DFT results

BaCu2O2 (I41/amd, No. 141), strained +3% in shear between [100] and [001]
functional: sX-LDA
computed direct gap Eg,dir: 2.983 eV

Al3NAs2 (I-4m2, No. 119), +1.5% (001) biaxial strain
functional: evGW0@r²SCAN
computed direct gap Eg,dir: 1.460 eV

Cd2SnSSe2 (P3m1, No. 156)
functional: AM05
computed direct gap Eg,dir: 1.192 eV

Te4Sb3AsBr4 (Cm, No. 8)
functional: HSE06+D3(BJ)
computed direct gap Eg,dir: 1.035 eV
direction-averaged hole mass mh (harmonic mean): 0.919 m₀
G_VRH: 13.13 GPa
modulus of elasticity (Hill average): 33.51 GPa
Poisson's ratio (Voigt–Reuss–Hill average): 0.276

bromellite (BeO), +2% axial strain along [11-20] at fixed cross-section
functional: HSE06 hybrid DFT
computed direct gap Eg,dir: 9.269 eV
lab value: unstrained BeO (wurtzite, P63mc): band gap = 10.6 eV

Sb2Se2Te (R3m), +0.5% uniaxial strain along [0001]
functional: r²SCAN0
remark: doubtful: the step to a band edge, which was taken from another method's bands, may not hold here
computed direct gap Eg,dir: 0.886 eV

Zr3TiO8 (P-43m), +1.6% biaxial strain in the (001) plane, other dimensions held
functional: DFT (PBEsol)
computed direct gap Eg,dir: 3.378 eV

Ge4O2SBr2 (C2/m, No. 12)
functional: evGW0@r²SCAN
computed direct gap Eg,dir: 1.958 eV